hexagonal Mn5Si3 (space group P6_3/mcm, hexagonal) by PET-OMat (a learned potential that was trained on PBE), at its own relaxed structure and not DFT's -> volume per atom 11.7 Å³ per atom [expt.: volume = 12.38 Å³/atom (diffraction)]
triclinic cupric tungstate (space group P-1, triclinic) by rev-vdW-DF2, Reuss's bound, as under hydrostatic pressure -> bulk elastic modulus 76 GPa [expt.: bulk modulus = 139 GPa (triclinic cuproscheelite, high-pressure powder x-ray diffraction)]